{"compound": "Ti2Ni2InP", "space_group": "R3m", "method": "r²SCAN", "atomic volume [A^3/atom]": 15}
{"compound": "Ni3Si", "space_group": "Pm-3m", "method": "GFN1-xTB (tight binding)", "atomic volume [A^3/atom]": 13}
{"compound": "Bi2TiAlO6", "space_group": "Fm-3m", "system": "at 6 GPa", "method": "r²SCAN", "atomic volume [A^3/atom]": 11}
{"compound": "B2 RuZr", "method": "RPBE", "atomic volume [A^3/atom]": 18, "experimental value": "volume = 17.21 Å³/atom (diffraction)"}
{"compound": "scandium aluminum oxide (ScAlO3)", "space_group": "Cm", "method": "GGA-PBE", "atomic volume [A^3/atom]": 11, "experimental value": "ScAlO3 (Pnma): volume = 9.30 Å³/atom (293 K, diffraction)"}
{"compound": "magnesium cadmium zinc oxide (MgCdZnO3)", "space_group": "P3m1", "system": "under uniaxial strain of +3% in the [0001] direction", "method": "PBE+D3", "atomic volume [A^3/atom]": 14}
{"compound": "rubidium cobalt manganese fluoride (Rb2Co3MnF12)", "space_group": "R-3m", "method": "PBE+U", "atomic volume [A^3/atom]": 16}
{"compound": "calcium aluminum zirconium oxide (CaAl2ZrO6)", "space_group": "P4/mmm", "method": "PW91", "atomic volume [A^3/atom]": 10}
{"compound": "SrRuO3", "space_group": "I4/mcm", "system": "+1.2% uniaxial strain along [110]", "method": "DFT-LDA", "atomic volume [A^3/atom]": 12, "experimental value": "unstrained SrRuO3 (Pnma): volume = 12.08 Å³/atom (diffraction)"}
{"compound": "Pt2Pd3Ge2Sn3", "space_group": "P3m1", "method": "PET-OMat-S (machine-learned potential)", "atomic volume [A^3/atom]": 21}
{"compound": "ordered Ga0.5Al1.5O3", "space_group": "Cm", "method": "r²SCAN", "atomic volume [A^3/atom]": 10}
{"compound": "ordered Sn0.5Ge0.5", "space_group": "P2/c", "method": "PET-MAD-S 1.6 (machine-learned potential)", "atomic volume [A^3/atom]": 23}
{"compound": "zirconium tungsten nitride (ZrWN2)", "space_group": "Pmm2", "method": "DFT-LDA", "atomic volume [A^3/atom]": 11}
{"compound": "AuCu3-type YSn3", "space_group": "Pm-3m", "method": "GGA-PBEsol", "atomic volume [A^3/atom]": 25}
{"compound": "mercury zinc telluride (Hg2ZnTe3)", "space_group": "Imm2", "method": "PET-OMAD-S+D3(BJ) (machine-learned potential)", "atomic volume [A^3/atom]": 31}
{"compound": "VSi2", "space_group": "Cmcm", "method": "GGA-PBE", "atomic volume [A^3/atom]": 13, "experimental value": "VSi2 (P6422): volume = 12.82 Å³/atom (diffraction)"}
{"compound": "Hf5SiN8", "space_group": "I-4", "method": "PET-OMat-S (machine-learned potential)", "atomic volume [A^3/atom]": 13}
{"compound": "scandium tantalum oxide (ScTaO4)", "space_group": "Pnc2", "method": "GGA-PBEsol", "atomic volume [A^3/atom]": 12}
{"compound": "fluorite-type NiSi2", "system": "under uniaxial strain of -1% in the [001] direction", "method": "GFN1-xTB (tight binding)", "atomic volume [A^3/atom]": 15, "experimental value": "unstrained NiSi2 (Fm-3m): volume = 13.17 Å³/atom (diffraction)"}
{"compound": "ordered InP0.5As0.5", "space_group": "Pm", "system": "(001) plane strained biaxially by +0.5%", "method": "GFN1-xTB (tight binding)", "atomic volume [A^3/atom]": 27}
{"compound": "ruthenium nickel silicide (RuNiSi4)", "space_group": "R-3m", "system": "3 GPa", "method": "AM05", "atomic volume [A^3/atom]": 14}
{"compound": "ordered HgSe0.5Te0.5", "space_group": "R3m", "method": "SevenNet-l3i5 (machine-learned potential)", "atomic volume [A^3/atom]": 34}
{"compound": "indium gallium aluminum arsenide (InGaAlAs3)", "space_group": "P3m1", "method": "GGA-PBEsol", "atomic volume [A^3/atom]": 25}
{"compound": "lithium cobalt niobium oxide (Li2Co3NbO8)", "space_group": "P63mc", "method": "PET-OMat-S (machine-learned potential)", "atomic volume [A^3/atom]": 10}
{"compound": "Pd4GeTi", "space_group": "P-6m2", "method": "AM05", "atomic volume [A^3/atom]": 15}
{"compound": "GaAl2NAs2", "space_group": "Imm2", "method": "PET-OMAD-S (machine-learned potential)", "atomic volume [A^3/atom]": 18}
{"compound": "Au3SbS3", "space_group": "R3c", "method": "PET-OMat-S+D3(BJ) (machine-learned potential)", "atomic volume [A^3/atom]": 21}
{"compound": "Ta2WRu", "space_group": "P4/mmm", "method": "GGA-PBE", "atomic volume [A^3/atom]": 17}
{"compound": "LaBa2SbO6", "space_group": "C2/m", "system": "3 GPa", "method": "GGA-PBEsol", "atomic volume [A^3/atom]": 16}
{"compound": "GaIn3P2As2", "space_group": "Cm", "method": "GGA-PBEsol", "atomic volume [A^3/atom]": 25}
{"compound": "niobium tungsten titanium oxide (NbWTi2O8)", "space_group": "P2/m", "system": "(010) plane strained biaxially by -1%", "method": "GGA-PBE", "atomic volume [A^3/atom]": 11}
{"compound": "InCuSSe", "space_group": "R3m", "method": "GGA-PBEsol", "atomic volume [A^3/atom]": 18}